With DFT-PBEsol, we obtain for ZnPt2Fe [Pmmm, no. 47] (parallel spins) a unit-cell parameter a of 2.761 angstrom, a cell length b of 3.587 angstrom, a cell length c of 5.558 angstrom, a ρ_calc of 15.43 g/cc and a ⟨dNN⟩ of 2.650 angstrom.
Calculations on MoO3 [Cmcm] (+0.8% biaxial strain in the (100) plane) with r2SCAN+rVV10 yield a unit-cell parameter a of 3.745 angstrom, a cell length b of 14.07 angstrom, a cell length c of 3.763 angstrom, a ρ_calc of 4.822 g/cc, a ⟨dNN⟩ of 1.795 angstrom and a shortest O–X distance (X in the first shell) of 1.669 angstrom. When unstrained MoO3 (orthorhombic, Pnma) is measured, the density is 4.69 g/cm³.
With r2SCAN+rVV10, we obtain for Mo4Se3Te5 [Cm, no. 8] a unit-cell parameter a of 28.45 angstrom, a cell length b of 3.455 angstrom, a cell length c of 5.980 angstrom, a ρ_calc of 7.257 g/cc, a ⟨dNN⟩ of 2.612 angstrom and an interaxial angle β in the conventional cell of 101.5 °.
With hybrid DFT (HSE06), we obtain for AuCuCs2Cl2Br4 [I4/mmm, no. 139] a unit-cell parameter a of 7.732 angstrom, a cell length c of 11.22 angstrom, a ρ_calc of 4.537 g/cc, a ⟨dNN⟩ of 2.657 angstrom, a shortest Br–X distance (X in the first shell) of 2.459 angstrom and a maximum first-shell bond length around bromine of 3.009 angstrom.
With DFT (r2SCAN), we obtain for PtBa2O2F2 [I4/mmm, no. 139] a unit-cell parameter a of 4.147 angstrom, a cell length c of 14.15 angstrom, a ρ_calc of 7.365 g/cc and a ⟨dNN⟩ of 2.390 angstrom.
Calculations on YSc3Pd8Cu4 [Immm] (+1.5% uniaxial strain along [001]) with DFT (r2SCAN) yield a unit-cell parameter a of 5.805 angstrom, a cell length b of 7.354 angstrom, a cell length c of 11.79 angstrom, a ρ_calc of 8.768 g/cc, a ⟨dNN⟩ of 2.731 angstrom and a shortest Cu–X distance (X in the first shell) of 2.707 angstrom.
With DFT (r2SCAN), we obtain for SnCa3Se4 [P4/mmm, no. 123] a unit-cell parameter a of 4.219 angstrom, a cell length c of 11.98 angstrom, a ρ_calc of 4.321 g/cc and a ⟨dNN⟩ of 2.978 angstrom.
Calculations on Al6Fe6Cu3Mn [C2, no. 5] with DFT-PBEsol yield a unit-cell parameter a of 4.927 angstrom, a cell length b of 16.21 angstrom, a cell length c of 4.927 angstrom, a ρ_calc of 6.672 g/cc, a ⟨dNN⟩ of 2.414 angstrom and an interaxial angle β in the conventional cell of 110.0 °.
With DFT-PBEsol, we obtain for Ga2Al2Co2Mn [P4mm, no. 99] a unit-cell parameter a of 3.988 angstrom, a cell length c of 5.691 angstrom, a ρ_calc of 6.719 g/cc and a ⟨dNN⟩ of 2.426 angstrom.
Calculations on Ti2PdNiSi4 [Pm] with DFT (r2SCAN) yield a unit-cell parameter a of 5.019 angstrom, a cell length b of 3.829 angstrom, a cell length c of 5.671 angstrom, a ρ_calc of 5.688 g/cc, a ⟨dNN⟩ of 2.468 angstrom and an interaxial angle β in the conventional cell of 91.65 °.
With hybrid DFT (HSE06), we obtain for Zn2Hg2CdS5 [R3m, no. 160] (pressure: 4 GPa) a unit-cell parameter a of 3.943 angstrom, a cell length c of 49.29 angstrom, a ρ_calc of 6.041 g/cc, a ⟨dNN⟩ of 2.398 angstrom, a shortest Hg–X distance (X in the first shell) of 2.474 angstrom and a maximum first-shell bond length around mercury of 2.499 angstrom.
With HSE06+D3, we obtain for GaSF [P3m1] a unit-cell parameter a of 3.643 angstrom, a cell length c of 5.100 angstrom, a ρ_calc of 3.422 g/cc and a ⟨dNN⟩ of 1.937 angstrom.
With HSE06+D3, we obtain for VS2H [R3m, no. 160] a unit-cell parameter a of 3.090 angstrom, a cell length c of 18.95 angstrom, a ρ_calc of 3.688 g/cc, a ⟨dNN⟩ of 2.072 angstrom, a shortest V–X distance (X in the first shell) of 1.784 angstrom and a maximum first-shell bond length around vanadium of 1.784 angstrom.
With DFT (r2SCAN), we obtain for Ga4InCu2 [C2/m, no. 12] ((100)-plane biaxial strain: -1.5%) a unit-cell parameter a of 8.354 angstrom, a cell length b of 5.030 angstrom, a cell length c of 6.035 angstrom, a ρ_calc of 7.292 g/cc, a ⟨dNN⟩ of 2.534 angstrom and a shortest Ga–X distance (X in the first shell) of 2.485 angstrom.
With DFT-PBEsol, we obtain for CdAl2O4 [P-42m] a unit-cell parameter a of 4.238 angstrom, a cell length c of 5.119 angstrom, a ρ_calc of 4.160 g/cc and a ⟨dNN⟩ of 1.840 angstrom.
Calculations on Ru2Cr [C2/m, no. 12] ((001)-plane biaxial strain: +2.4%) with DFT (r2SCAN) yield a unit-cell parameter a of 9.832 angstrom, a cell length b of 2.733 angstrom, a cell length c of 6.144 angstrom, a ρ_calc of 10.60 g/cc, a ⟨dNN⟩ of 2.555 angstrom and a shortest Ru–X distance (X in the first shell) of 2.555 angstrom.
With HSE06+D3, we obtain for C7H6N2 [P2_1, no. 4] (pressure: 1.5 GPa) a unit-cell parameter a of 7.189 angstrom, a cell length b of 5.544 angstrom, a cell length c of 7.470 angstrom, a ρ_calc of 1.505 g/cc, a ⟨dNN⟩ of 1.129 angstrom and a shortest N–X distance (X in the first shell) of 1.028 angstrom.
Calculations on Co4N [Pm-3m] (at 4 GPa) with DFT (r2SCAN) yield a unit-cell parameter a of 3.688 angstrom, a ρ_calc of 8.268 g/cc, a ⟨dNN⟩ of 1.997 angstrom, a shortest N–X distance (X in the first shell) of 1.844 angstrom, a maximum first-shell bond length around nitrogen of 1.844 angstrom and a volume change of -1.667 %. Experiment gives Co4N (Pm-3m) at ambient pressure a = 3.738 Å.
Calculations on Zr3Ba4O10 [I4/mmm, no. 139] with DFT (r2SCAN) yield a unit-cell parameter a of 4.206 angstrom, a cell length c of 30.26 angstrom, a ρ_calc of 6.100 g/cc, a ⟨dNN⟩ of 2.264 angstrom, a shortest Zr–X distance (X in the first shell) of 2.091 angstrom and a maximum first-shell bond length around zirconium of 2.130 angstrom.
With DFT (r2SCAN), we obtain for PbCaBa [P4/nmm, no. 129] a unit-cell parameter a of 5.313 angstrom, a cell length c of 8.453 angstrom, a ρ_calc of 5.353 g/cc and a ⟨dNN⟩ of 3.360 angstrom.
With DFT (r2SCAN), we obtain for AgCo3Ru [R3m, no. 160] (pressure: 8 GPa) a unit-cell parameter a of 2.602 angstrom, a cell length c of 31.78 angstrom, a ρ_calc of 10.31 g/cc, a ⟨dNN⟩ of 2.486 angstrom, a shortest Co–X distance (X in the first shell) of 2.409 angstrom and a maximum first-shell bond length around cobalt of 2.716 angstrom.
With DFT-PBEsol, we obtain for CuCo5 [P2/m, no. 10] ((010)-plane biaxial strain: +1.5%) a unit-cell parameter a of 4.342 angstrom, a cell length b of 2.428 angstrom, a cell length c of 6.111 angstrom, a ρ_calc of 9.234 g/cc, a ⟨dNN⟩ of 2.428 angstrom and a shortest Co–X distance (X in the first shell) of 2.428 angstrom.
With hybrid DFT (HSE06), we obtain for NiRh2Cs2S4 [Cmme, no. 67] a unit-cell parameter a of 9.958 angstrom, a cell length b of 15.17 angstrom, a cell length c of 6.123 angstrom, a ρ_calc of 4.730 g/cc, a ⟨dNN⟩ of 2.504 angstrom and a shortest Cs–X distance (X in the first shell) of 3.397 angstrom.
With DFT-PBEsol, we obtain for Ti2CoTe4 [C2/m, no. 12] a unit-cell parameter a of 13.74 angstrom, a cell length b of 3.765 angstrom, a cell length c of 6.444 angstrom, a ρ_calc of 7.432 g/cc, a ⟨dNN⟩ of 2.617 angstrom and an interaxial angle β in the conventional cell of 117.0 °.